Computed values

tetragonal ZrTiGe₂O₈ (I4̄), biaxially strained by +2.4% in the (001) plane by optB88-vdW (remark: doubtful) → effective mass of electrons 7.57 m_e
chalcopyrite CdGeAs2 (I-42d) by HSE → computed smallest direct gap 0.449 eV; vs measured: band gap 0.53 eV
rhombohedral Pb₂Cd₂SnSe₅ (R3̄m), ordering with R3̄m symmetry, 0% of pairs unlike by r²SCAN → volume per atom 26.4 Å^3/atom
PtGe2O4 (P21/c) by CAM-B3LYP → computed smallest direct gap 4.745 eV, median photon energy of the optical transitions 10.55 eV
monoclinic Cs₂BaPb₂Te₄ (C2/m), shear strain of +2.4% between the [001] and [010] directions by GW (G0W0@HSE06) → computed smallest direct gap 1.703 eV
tetragonal NaClF (I4/mmm) by SCAN0 → computed smallest direct gap 4.828 eV
SnC (P-4m2) by MS-B86bl → volume per atom 17.6 Å^3/atom
hexagonal Ag₂UF₆ (P6̄2m) by SevenNet-0 (machine-learned potential) → lowest q = 0 optical phonon frequency ν_opt (minus sign if imaginary) 24.88 1/cm
rhombohedral Hg₅Zn₂Se₃Te₄ (R3m) by GGA-PBEsol → ΔHf -0.23 eV per atom
trigonal HgMnSeTe (P3m1), constrained to the HgZnSeTe lattice by GGA-PBEsol → magnetization M 1.23 μ_B/atom
Mg2CrTaN4 (P2/m), +1.5% uniaxial strain along [100], other dimensions held by GGA-PBEsol → magnetization M 0.00 μ_B/atom
tetragonal ZnBe₄S₂Se₃ (I4̄m2) by GGA-PBEsol (remark: doubtful) → effective mass of electrons 0.38 m_e
monoclinic Al₆AsP₅ (Cm), uniaxial strain ∥ [001]: +1% by GGA-PBEsol → directionally averaged hole effective mass (harmonic mean) 0.336 m_e, E_strained − E_unstrained 0.752 meV per atom, uniaxial stress σ (positive in tension) 1.196 GPa
orthorhombic Co₃Ge (Cmcm), ISPIN = 1 by GGA-PBEsol → a 6.247 Å, lattice constant b 7.501 Å, lattice constant c 3.685 Å, volumetric mass density 9.594 g cm⁻³, average nearest-neighbor distance ⟨dNN⟩ 2.356 Å
rhombohedral BaTl₂MoWO₈ (R3m) by HSE → volume per atom 18.7 Å^3/atom
orthorhombic CaPb₂Hf₃O₉ (Cmmm), at a pressure of 3 GPa by HSE → computed smallest direct gap 4.299 eV
hexagonal Y₃RuSn₃Ge₂ (P6̄2m), uniaxial strain ∥ [11̄00]: -0.75% by HSE → computed band-gap energy 0.00 eV
triclinic C₆H₁₆O₄P₂ (P1̄) by DD-RSH-CAM → computed smallest direct gap 7.283 eV
tetragonal ZrTiFe₂Ir₂In₂ (P4̄m2) by HSE (remark: doubtful: it includes the strain energy of another functional's geometry) → ΔHf -0.31 eV per atom
tetragonal Sn₃SiO₈ (I4̄2m), constrained to the Zr₃SiO₈ lattice by vdW-DF → effective mass of electrons 0.11 m_e
trigonal V₂MoO₆ (P3̄1m), constrained to the Ta₂MoO₆ lattice by PBEsol+DMFT → computed band-gap energy 0.26 eV
monoclinic ScGaInAlN₄ (Pm) by AM05 (remark: doubtful: it includes the strain energy of another functional's geometry) → ΔHf -0.82 eV per atom
orthorhombic Ni₂Te (Cmcm) by vdW-DF2 → volume per atom 20.5 Å^3/atom
triclinic CaScMg₄Cu₄ (P1̄) by MS-PBEl → DOS near EF (about ±0.2 eV) 0.544 states/eV per atom